First-principles data

Ge3Sn in P-4m2, neutral Sn_{i}, 32-atom cell, Sn-rich by PET-OMAD-S (machine-learned potential) => E_f 2.45 eV
bcc Fe in Im-3m, (111) surface plane, 14.6 Å film by GGA-PBE => net magnetic moment μ 2.20 Bohr magnetons per atom
diamond cubic Sn, (111) surface plane, 15.1 Å film, hydrogen-capped by r²SCAN => theoretical electronic band gap 0.18 eV [experiment: bulk Sn (α, Fd-3m): band gap = 0.0 eV (300 K)]
Hf2Sn2Se3S5 in Cm, atomically thin sheet, 1 layer by PBE+D3(BJ) => formation energy per atom -0.89 eV/atom
Ge3Si3N8 in C2 by r²SCAN => theoretical widest band gap in the vicinity of the Fermi level 3.510 eV, theoretical energy gap between occupied and unoccupied states 3.510 eV
Si3H in P-3m1 by rev-vdW-DF2 => mean atomic volume 18.2 Å^3/atom
Hf2Se3S, sheet by HSE => theoretical electronic band gap 1.21 eV
NbHfTe4 in P-6m2, As_{Te} (next to 3 Nb), 6.25% As by rev-vdW-DF2 => electronic DOS in a window of about ±0.4 eV centered on the Fermi energy 0.517 states/eV per atom
RhCo in R-3m, (11-20) surface plane, 7.8 Å film by GGA-PBEsol => nearest-neighbor distance averaged over all atoms 2.449 Å, film thickness measured between the outermost atomic centers 6.413 Å, shortest interatomic distance 2.371 Å
BiSbSe2Te in P2/m, sheet, 1 layer by HSE06@PBE => theoretical lowest direct band-gap energy E_dir 1.683 eV [experiment: bulk BiSbSe2Te (alloy, R-3m): band gap = 0.16 eV (300 K, onset of infrared transmittance)]
CaZn2Cu3 in Cmmm by r²SCAN => mean atomic volume 15.7 Å^3/atom
PbBrCl, atomically thin sheet by GGA-PBEsol => CBM depth below vacuum 4.48 eV
CaLi2 in I41/amd, La substituting for Ca, 1 in 8 by GGA-PBEsol => substitution energy E_sub 0.65 eV
CoCuAl2 in P4/mmm, (110) surface, 8.2 Å film by r²SCAN => net magnetic moment μ 0.18 Bohr magnetons per atom
In4Al2Se3S3 in Cm by PBE+D3(BJ) => formation energy per atom -0.58 eV/atom
willemite-II Si3N4 in I-43d, neutral Si_{N}, 28-atom cell, N-rich by GGA-PBEsol (remark: doubtful: it includes the strain energy of another functional's geometry) => E_f 10.16 eV
AlB5N6 in Cm, neutral V_{B} (site 5 of 5), 36-atom cell by LDA (remark: doubtful: the moment doesn't fit the electron count, so bands are partly filled on this k-mesh) => cell spin magnetic moment 1.349 μB, largest atomic spin magnetic moment 0.517 μB
3R-WS2 in R3m by LDA => theoretical widest band gap in the vicinity of the Fermi level 0.849 eV, theoretical energy gap between occupied and unoccupied states 0.849 eV [experiment: optical gap = 2.07 eV (3R)]
monoclinic AlGaO3 in C2/m, (100) surface, 17.7 Å film by HSE06@PBE => CBM depth below vacuum 3.39 eV
CaPbB4C4 in I422 by SevenNet-0 (machine-learned potential) => θD^el 417.7 K
GaSb-I, Sn_{Ga}, 1 in 16 by GGA-PBE => lattice constant a 6.258 Å, average nearest-neighbor distance at the 4-coordinate dopant site 2.860 Å, relative variation of the volume per atom 2.030 %
ZnAl2Se4 in I-4 by r²SCAN => static dielectric constant ε0 8.3
CdZn3Se2STe in Cmm2 by GGA-PBE => mean atomic volume 25.6 Å^3/atom
Al4P3As in R3m, Ge_{Al} (site 3 of 4), 1 in 16 by PBE+D3(BJ) => theoretical energy gap between occupied and unoccupied states 0.000 eV
In3AsSb2 in Imm2, (100) surface plane, 4.6 Å film by PET-OMat-S (machine-learned potential) => surface energy per unit area 0.31 J/m^2
PdPtSe2S2 in P-1 by GGA-PBEsol => mass density 6.911 g/cm3, nearest-neighbor distance averaged over all atoms 2.284 Å, lattice constant a 5.546 Å, b-axis lattice constant 5.651 Å, c lattice constant 8.033 Å, average distance between Pd and its 4 nearest neighbours 2.375 Å
beta-H2CoO2, atomically thin sheet, 3 layers by r2SCAN+rVV10 (remark: doubtful: the average over energy may be far from the value at the Fermi level itself, and can even change the other way) => electronic DOS in a window of about ±0.2 eV centered on the Fermi energy 0.993 states/eV per atom
Pb5S4Se in C2/m, neutral V_{S} (site 1 of 2), 30-atom cell by GGA-PBE => theoretical widest band gap in the vicinity of the Fermi level 0.756 eV, theoretical energy gap between occupied and unoccupied states 0.296 eV
TiNbO4 in Cmmm, (010) surface plane, 13.4 Å film by PET-MAD-S 1.6 (machine-learned potential) => surface energy per unit area 0.56 J/m^2
wurtzite MgSe, (11-20) surface plane, 8.4 Å film by PW91 => surface energy per unit area 0.45 J/m^2
TlMgCl3 in P63/mmc by GGA-PBE (remark: doubtful: it includes the strain energy of another functional's geometry) => formation energy per atom -1.53 eV/atom
BiClF2 in P4/mmm by r²SCAN => mass density 4.245 g/cm3, nearest-neighbor distance averaged over all atoms 2.371 Å, average distance between F and its 2 nearest neighbours 2.257 Å, average distance between Cl and its 2 nearest neighbours 2.711 Å